{"formula": "PbSiC2", "sg": "P3m1", "xc": "DFT-PBE", "lattice constant a [Å]": 3.420, "c lattice constant [Å]": 11.38}
{"formula": "germanium-I", "xc": "GFN1-xTB (tight binding)", "bulk modulus [GPa]": 70, "lab value": "bulk modulus 76.8 GPa"}
{"formula": "(100) B3N2P surface", "sg": "Imm2", "case": "t_film = 4.1 Å", "xc": "DFT (LDA)", "EA [eV]": 6.01}
{"formula": "ordered InP0.5As0.5", "sg": "R-3m", "case": "Si_As, 25% Si doping", "xc": "DFT-r2SCAN", "average DOS within approximately ±0.4 eV of the Fermi level [states/eV per atom]": 0.425}
{"formula": "Zr3CN", "sg": "R3c", "xc": "DFT-r2SCAN", "lattice constant a [Å]": 5.699, "c lattice constant [Å]": 15.96}
{"formula": "(11-20) PdTeSe surface", "sg": "P3m1", "case": "t_film = 3.9 Å", "xc": "DFT-PBEsol", "E_vac − E_VBM [eV]": 4.19}
{"formula": "GaAl6As7", "sg": "Cm", "case": "neutral As vacancy (site 6 of 7), 42-atom cell, from the pure elements", "xc": "PET-OMat-S (machine-learned potential)", "defect formation energy [eV]": 3.70}
{"formula": "barium chloride (BaCl2)", "case": "slab model of the (001) surface, approximately 9 Å thick", "xc": "DFT-PBEsol", "E_vac − E_VBM [eV]": 6.85}
{"formula": "ordered Sn0.5Si0.5O2", "sg": "P2", "case": "vanadium-on-tin substitution (site 2 of 2), 1 out of 6", "xc": "DFT-PBEsol", "remark": "doubtful: the moment doesn't fit the electron count, so bands are partly filled on this k-mesh", "total spin magnetic moment of the cell [μB]": 0.888, "highest spin magnetic moment among all atomic sites [μB]": 0.631}
{"formula": "ordered Hf0.5Ti0.5Ge", "sg": "Pmma", "xc": "DFT-PBEsol", "lattice constant a [Å]": 7.551, "cell length b [Å]": 3.790, "c lattice constant [Å]": 4.726}
{"formula": "molybdenum diboride (MoB2)", "sg": "P6_3/mmc", "case": "V_Mo⁰, 48-atom host supercell", "xc": "DFT-r2SCAN", "average DOS within approximately ±0.4 eV of the Fermi level [states/eV per atom]": 0.268}
{"formula": "AuCu3-type ScIn3", "sg": "Pm-3m", "case": "(111) surface, 12.9 Å film", "xc": "DFT-r2SCAN", "remark": "doubtful: it includes the strain energy of another functional's geometry", "E_surf [J m-2]": 0.58}
{"formula": "(11-20) ordered In0.5Ga0.5Bi surface", "sg": "P3m1", "case": "t_film = 4.6 Å", "xc": "DFT-PBEsol", "EA [eV]": 3.55}
{"formula": "GeBi2Se2Te2", "sg": "R3m", "case": "two-dimensional structure, 1 monolayer", "xc": "rev-vdW-DF2", "calculated direct gap Eg,dir [eV]": 0.894}
{"formula": "(110) Ti2CN surface", "sg": "P4/mmm", "case": "t_film = 4.2 Å", "xc": "DFT-PBEsol", "mean nearest-neighbor separation [Å]": 2.060, "slab thickness d between the centres of the outermost atoms [Å]": 2.212, "shortest interatomic distance [Å]": 2.026}
{"formula": "(11-20) ordered GaAs0.5Sb0.5 surface", "sg": "P3m1", "case": "t_film = 8.4 Å", "xc": "PBE+D3(BJ)", "E_vac − E_VBM [eV]": 4.92}
{"formula": "SnSi2O6", "sg": "C2", "xc": "AM05", "mean atomic volume [A^3/atom]": 13.7}
{"formula": "HfZr2N3", "sg": "P-3m1", "case": "Nb substituting for Hf, 1 in 4", "xc": "DFT-PBE", "average DOS within approximately ±0.4 eV of the Fermi level [states/eV per atom]": 0.326}
{"formula": "CdCl2", "sg": "R-3m", "case": "sheet, 1 layer", "xc": "PBE+D3(BJ)", "EA [eV]": 4.03}
{"formula": "PbSnO2", "sg": "P4/nmm", "case": "two-dimensional structure, 1 monolayer", "xc": "revPBE+D3(BJ)", "remark": "doubtful", "EA [eV]": 1.20}
{"formula": "Zn3PbSn2P6", "sg": "P-4m2", "case": "S substituting for P (site 2 of 3), 1 in 12", "xc": "DFT-PBE", "energy of substitution [eV]": -0.16}
{"formula": "BaSrTiSnO6", "sg": "F-43m", "xc": "PBEsol+U", "remark": "doubtful", "mh* (harmonic average over directions) [m0]": 1.083}
{"formula": "Li3Ag", "sg": "Fm-3m", "case": "H_i⁰, 32-atom host supercell", "xc": "r2SCAN+D3(BJ)", "average DOS within approximately ±0.4 eV of the Fermi level [states/eV per atom]": 0.318}
{"formula": "Ti2NbAl3", "sg": "P-3m1", "case": "(10-10) surface, 11.7 Å film", "xc": "DFT-PBE", "vacuum work function [eV]": 4.02}
{"formula": "NbReSi", "sg": "P31m", "xc": "DFT-PBE", "lattice constant a [Å]": 6.872, "c lattice constant [Å]": 3.309}
{"formula": "LiCuBr2", "sg": "P-4m2", "case": "two-dimensional structure, 4L", "xc": "PBE+D3(BJ)+SOC", "E_vac − E_VBM [eV]": 5.41}
{"formula": "lanthanum yttrium oxide (LaYO3)", "sg": "P-3m1", "case": "(11-20) face, t_film = 7.5 Å", "xc": "LAK", "calculated direct gap Eg,dir [eV]": 3.156}
{"formula": "mercury telluride (HgTe)", "sg": "F-43m", "case": "H_i⁰, Te-rich limit, 32-atom supercell", "xc": "WC", "remark": "doubtful: it includes the strain energy of another functional's geometry", "defect formation energy [eV]": 1.34}
{"formula": "(010) CoCuSi2 surface", "sg": "Pmc2_1", "case": "t_film = 11.3 Å", "xc": "DFT-PBEsol", "mean nearest-neighbor separation [Å]": 2.293, "slab thickness d between the centres of the outermost atoms [Å]": 10.07, "shortest interatomic distance [Å]": 2.240}
{"formula": "Li6SbBi", "sg": "R-3m", "case": "Sn_Bi, -0.5% (0001) biaxial strain ({111} of the parent cubic lattice), 1 out of 4 replaced", "xc": "SevenNet-0 (machine-learned potential)", "energy of substitution [eV]": 0.57}
{"formula": "YAlGe", "sg": "Cmcm", "xc": "DFT-PBE", "lattice constant a [Å]": 4.070, "cell length b [Å]": 10.46, "c lattice constant [Å]": 5.781, "mass density [g/cm³]": 5.088, "mean nearest-neighbor separation [Å]": 2.804, "shortest interatomic distance [Å]": 2.731, "lab value": "a = 4.05, b = 10.44, c = 5.765 Å (diffraction, on the paper's own axes)"}
{"formula": "(11-20) In3GaN3As surface", "sg": "P3m1", "case": "t_film = 7.1 Å", "xc": "DFT-PBEsol", "remark": "doubtful: the gap is so narrow that the bands may be crossed or inverted", "calculated band gap Eg [eV]": 0.12}